Calculated properties

LaAl2Ge2 in P-3m1
functional: r2SCAN
lattice parameter along the a axis: 4.289 Å
lattice parameter c: 7.066 Å
measured: a = 4.297, c = 7.013 Å (powder, X-ray diffraction)

pristine (0001) facet of h-La2O3, reaction La* + SiCl4(g) → [1 Si in La's place, with 1 Cl adsorbed]* + LaCl3(g) at a top La atom (originally bonded to 6 O), 1.20 nm² supercell
functional: HSE06-D3(BJ)//r2SCAN+rVV10
remark: not checked against measurements
ΔE_rxn of the conversion: -1.34 eV

ruthenium aluminide in Pm-3m, equitriaxial tensile stress state
functional: r2SCAN
remark: run without spin, though a magnetic state lies lower at the highest stress; past the first instability in r2SCAN
stiffness of the softest long-wavelength acoustic mode at 12% mean linear strain: 32.1 GPa

AlN(10-10), with one NH2 on each top Al and one H on each top N, after replacing 1.1 NH2 per nm² by Cl, 0.93 nm² supercell
functional: rev-vdW-DF2//r2SCAN+rVV10
change in the vacuum level from the unmodified surface, with potentials aligned deep in the slab: 0.43 eV

cadmium selenide in P6_3mc, extrinsic-type stacking fault on the (0001) plane
functional: LDA on r2SCAN geometries
change in electron potential energy across the fault in the direction of the cation face: -0.057 eV

H/Si(100)-(2×1) at one H per dimer atom, reaction Si-H* + Mo(NMe2)4 → Si-NMe2* + MoH(NMe2)3 (Mo(NMe2)4 = tetrakis(dimethylamido)molybdenum), surface cell area 1.18 nm²
functional: ωB97M-V//r2SCAN+rVV10
remark: r2SCAN+rVV10 missed its lab check on barriers; from a constrained structure, not a true saddle
saddle-point energy relative to the isolated reactants: 0.57 eV

gas-phase reaction Ru(cymene) + Si(OH)4 → RuH(OSi(OH)3)(cymene), second reactant: a molecular model of a silanol, in a model with no Si-H; surface modeled: silica; cymene: p-cymene
functional: transition-state theory with Eckart tunneling on ωB97M-V//ωB97X-D3(BJ) (ωB97X-V for some structures)
remark: not checked against measurements; another of the model's groups binds in the highest saddle, which may lie too low; needs a change of spin, so may be far slower; overstated, as the saddle lies below the reactants
decadic logarithm of the infinite-pressure rate coefficient in cm³ s⁻¹ molecule⁻¹ for the singlet route at 100 °C: -13.0
decadic logarithm of the infinite-pressure rate coefficient in cm³ s⁻¹ molecule⁻¹ for the singlet route at 200 °C: -13.9
decadic logarithm of the infinite-pressure rate coefficient in cm³ s⁻¹ molecule⁻¹ for the singlet route at 300 °C: -14.5
decadic logarithm of the infinite-pressure rate coefficient in cm³ s⁻¹ molecule⁻¹ for the singlet route at 400 °C: -14.9

Cl-substituted hydroxylated MgO(111) (13.1 bridging OH/nm² before substitution, 1.1 OH/nm² replaced), 0.92 nm² supercell
functional: HSE06//r2SCAN+rVV10
change in the vacuum level from the unmodified surface, with potentials aligned deep in the slab: 0.96 eV

bare C54-TiSi2(001), reaction [C4H9O3P]H* + Hf(NMe2)4 → [C4H9O3P]Hf(NMe2)3* + HNMe2 (Hf(NMe2)4 = tetrakis(dimethylamido)hafnium) at a full inhibitor layer of butylphosphonic acid (bound by BuPO3H2 → PC4H10O3* + H*; 3.8 per nm²), less one molecule per cell,, 1.57 nm² cell
functional: r2SCAN+rVV10
remark: not checked against measurements; from a constrained structure, not a true saddle; the slab has a lower form; the true top may be higher
saddle-point energy relative to the isolated reactants: -0.60 eV
activation energy E_a referenced to the adsorbed state: 0.31 eV

β-Si3N4(0001) with 6.0 F and 6.0 NH per nm², etch step (*N)2SiF2 + HF(g) → (*N)SiF3 + *NH (HF breaking the Si-N back bond; once the site has reacted with 1 HF; the site also has a dative bond to *NH2), 1.50 nm² cell
functional: rev-vdW-DF2//r2SCAN+rVV10
remark: not checked against measurements; a lower adsorbed state, with the proton already passed, may exist
adsorption energy of the pre-reaction complex (negative if exothermic): -0.35 eV

bare Mo(110) surface, Ga atom (in C4H10Ga; bonded to 2 C, and to 4 Mo of the surface) of reacted GaEt3 (split into C4H10Ga (on Mo) and C2H5 (on Mo)), surface coverage 0.89 nm⁻²
functional: r2SCAN ΔSCF on r2SCAN+rVV10 geometries
remark: its lab check passed, but had no case like this; its calibration, in a metal, may not carry over; other products may be lower
Ga 2p3/2 BE (vs. E_F, one-point calibration to experiment): 1115.99 eV

third transition state in the aqueous cleavage of the Si-N bond of Si(CH2SiH3)(OH)2-NHSiH3 (a cluster model of SiCN) by water (helped by H3PO4), 3 further explicit waters, etchant at 1 mol/L, associative path; at this point: Si-N breaks
functional: B3LYP-D4/C-PCM
Si–N distance to the leaving group: 2.417 Å
imaginary-mode frequency ν_i (magnitude): 131 1/cm

sublimation 1/2 Zn2(C5H15N2Si)2(Et)2(s) → ZnC7H20N2Si(g) (C5H15N2Si has SMILES CN(C)[N-][Si](C)(C)C), molecular crystal, space group P-1, 1 formula unit per primitive cell, an ordered model of a disordered crystal
functional: r2SCAN-D4//rev-vdW-DF2
remark: the same calculation in rev-vdW-DF2 missed its lab check on differences between like compounds
electronic sublimation energy (no vibrational corrections): 108.2 kJ mol⁻¹
ΔH_sub(298 K) estimated as ΔE_static − 2RT: 103.2 kJ mol⁻¹

otherwise H-covered Si(001)-2×1, with its top layer of Ge, reaction AsHC(CH3)3* → AsH2* + CH2C(CH3)2(g) (β-hydride elimination; the group's β H atom goes to the As atom that bore the alkyl) at the two atoms of one dimer (Ge-AsHC(CH3)3 and Ge-H), 2.36 nm² cell
functional: transition-state theory on HSE06-D3(BJ)//r2SCAN+rVV10
remark: not checked against measurements; a lower path may exist; a structure isn't fully relaxed
decadic logarithm of the kinetic constant for passing over the barrier, k in s⁻¹, at 400 °C: -3.3
decadic logarithm of the kinetic constant for passing over the barrier, k in s⁻¹, at 600 °C: 0.7
decadic logarithm of the kinetic constant for passing over the barrier, k in s⁻¹, at 800 °C: 3.3
decadic logarithm of the kinetic constant for passing over the barrier, k in s⁻¹, at 1000 °C: 5.0

a-InGaZnO (In:Ga:Zn = 1:1:2), Ga atom (neighbours O at 1.78, 1.82, 1.87 and 2.03 Å; nearest metal Zn at 2.90 Å; 4.48 Å from the defect) at interstitial H (charge 0; as H on metal; nearest metals Zn at 1.6 Å, Zn at 2.1 Å, Zn at 2.8 Å, Zn at 3.2 Å and In at 3.3 Å)
functional: r2SCAN
remark: a learned potential made the glass; the structure isn't a minimum in HSE06; this form is never the stable one in HSE06
N_s↑ − N_s↓ in the atom's PAW sphere: 0.002 electrons
α minus β p-electron population in the atom's PAW sphere: 0.006 electrons
d-orbital spin population in the atom's PAW sphere: 0.003 electrons

clean amorphous InGaZnO4, Al atom (bonded to 3 C, and to O of the surface) of intact adsorbed AlMe3, surface coverage 0.86 nm⁻²
functional: PBEsol ΔSCF on r2SCAN+rVV10 geometries
remark: not checked against measurements; one small patch, and a learned potential made the glass; at best metastable, as a reacted form is lower
Al 2p3/2 binding energy shift relative to Al bonded to 3 C in gas-phase trimethylaluminum: -0.65 eV